formula & space group & system & experiment & functional & remark & result \\
\hline
AmO$_{2}$ & P4$_{2}$/mnm & - & - & HSE06 & doubtful & theoretical band gap 1.1 eV \\
TaCrW$_{2}$C$_{3}$ & R3m & cell parameters taken from TaNbW$_{2}$C$_{3}$ & - & PBEsol & - & near-Fermi-level density of states (DOS, window half-width ≈ 0.2 eV) 0.656 states/eV per atom \\
Au$_{8}$Zn$_{2}$Mg & C2/m & - & - & HISS & - & near-Fermi-level density of states (DOS, window half-width ≈ 0.4 eV) 0.205 states/eV per atom \\
Ca2YSe3 & P-3m1 & - & - & MACE-MPA-0 (machine-learned potential) & - & lowest zone-center optical phonon frequency (negative if imaginary) 85.18 1/cm \\
Ti$_{3}$RuCoCu & I4/mmm & I4/mmm ordering, 80% unlike pairs & - & PBEsol & - & volume 14 Å³ per atom \\
Sc$_{3}$Pt$_{2}$In & P4/mmm & - & - & r²SCAN-L & - & volume 20 Å³ per atom \\
Mg3PtPd8 & R-3m & - & - & PBEsol & - & bulk modulus 146 GPa \\
C$_{6}$H$_{3}$I$_{3}$ & P2$_{1}$2$_{1}$2$_{1}$ & under 3 GPa pressure & - & HSE06+D3 & - & theoretical smallest valence-to-conduction band gap at the same k-point 3.761 eV \\
MoP & P-6m2 & - & - & r²SCAN & - & near-Fermi-level density of states (DOS, window half-width ≈ 0.2 eV) 0.376 states/eV per atom; Fermi-surface average of v$_{F}$ 6.352 10⁵ m/s \\
CoCuP & F$\bar{4}$3m & cell parameters taken from CoCuAs & - & r²SCAN & - & magnetic moment 0.5 μB per atom \\
CrAl12 & Im-3 & - & - & PBEsol & without LO-TO splitting & highest Γ-point phonon frequency 368 1/cm \\
CdGeAs$_{2}$ & P$\bar{4}$m2 & - & CdGeAs2 (I-42d): bulk modulus 69.9 GPa (from the measured elastic constants of Hailing et al. 1982) & r²SCAN & - & bulk modulus 60 GPa \\